Calculated properties

Calculations on Mo₃N₄Ti [#42] with r²SCAN yield a density of 8.21 g/cc, a cohesive energy Ec of 5.95 eV per atom and an electronic DOS g(EF) of 0.35 per eV per atom.
With GW (G0W0@r2SCAN), we obtain for AuKS [#63] a calculated band gap of 3.71 eV.
Calculations on BaSr3Mn4O12 [Im-3m] with derived from displacements and Berry phases for the dielectric response (r2SCAN+U) yield an average frequency of the IR-active modes of 138 cm⁻¹.
Calculations on FeGe₇Mn₈N₁₆ [#82] with r²SCAN yield a cell volume per atom of 11.7 Å³/atom.
Calculations on an AsO₃Tl(101) slab [#14] with r²SCAN yield an E_surf of 0.18 J/m2.
Calculations on KGaAl2SnP4 [R3m] with r2SCAN+rVV10 yield a formation enthalpy of -0.57 eV per atom.
With r²SCAN, we obtain for ScTiNbB6 [P6mm] a density of 5.06 g/cc, an energy above the lowest-energy combination of other phases of 6 meV atom⁻¹, a cohesive energy Ec of 6.80 eV per atom and an electronic DOS g(EF) of 0.11 per eV per atom.
Experimentally, BeCl2 (Ibam) has a volume of 22.58 Å³/atom (diffraction). Calculations on α-BeCl2 [Ibam] with HSE06+D3 yield a cell volume per atom of 21.6 Å³/atom.
With r²SCAN, we obtain for HfLu₂O₅ [#63] a cell volume per atom of 14.9 Å³/atom.
Calculations on CuMgSn [#216] with r²SCAN yield a reflectance difference between polarizations at 633 nm of 0 points, a mean imaginary relative permittivity ε″ due to interband transitions in the 800–2500 nm range of 12.1, a ⟨σ_abs⟩/V over the 700–1350 nm band for a small sphere in H₂O of 4.0 μm² per μm³ and a ⟨σ_abs⟩/V over the 400–700 nm band for a small sphere in H₂O of 18.3 μm² per μm³.
With r2SCAN+rVV10, we obtain for Mg3Zr4N7 [I4/mmm] an incompressibility of 224 GPa.
Calculations on RaPrCuS3 [Cmcm] with r2SCAN+rVV10 (remark: 4f moments left out) yield a magnetization M of 0.00 μB/atom.
With r²SCAN, we obtain for NiSiZn [#129] a cell volume per atom of 13.7 Å³/atom.
Calculations on As₆Mg₄Pd₆Rh [#229] with r²SCAN yield a formation enthalpy of -0.58 eV per atom.
Calculations on Ba₂CuO₃ [#12] with r2SCAN+U yield an elastic shear modulus of 35 GPa and a Young's modulus of 91 GPa.
With r2SCAN+rVV10, we obtain for the (3-1-21) surface of Pb4Bi3 [R-3] a vacuum work function of 3.99 eV.